First-principles data

revPBE gives wurtzite InAs ((0001) plane strained biaxially by -3%) (remark: without LO-TO splitting) a highest zone-center phonon frequency of 212 cm-1. Experiment gives InAs (P63mc) a highest zone-centre phonon of 217.2 cm⁻¹ (nanostructure, 78 K, Raman scattering). DFT-PBEsol gives Al10 Mo1 Nb1 [#148] a volume of 15.6 Å³/atom. optB88-vdW predicts that Se4 Ta1 W1 [#12] (+1% axial strain in the [001] direction) (remark: doubtful) has a density of states within about 0.4 eV of the Fermi level of 0.461 states/eV per atom. AM05 predicts that Hf3 N4 Sc1 [#221] (fixed Hf$_3$TiN$_4$ cell) has a theoretical band gap of 0.00 eV. DFT-PBE gives Nb1 P2 Sc1 [#26] (remark: doubtful: it includes the strain energy of another functional's geometry) a formation energy of -0.94 eV/atom. MACE-MPA-0 (machine-learned potential) predicts that Ge4 Ni2 Pd1 Ru1 [#6] has a volume of 14.9 Å³/atom. MACE-MPA-0 (machine-learned potential) predicts that Cd1 Mg1 O4 Zn2 [#156] ((0001) plane strained biaxially by -2.25%) has a volume of 13.1 Å³/atom. DFT-PBE predicts that As1 Se3 Tl3 [#160] ((10$\bar{1}$0)-plane biaxial strain: +2%, cell clamped out of plane) has a mean distance to the nearest neighbour of 2.750 Å, a shortest distance from Se to its first shell of neighbours of 2.431 Å and a longest distance from Se to its first shell of neighbours of 2.434 Å.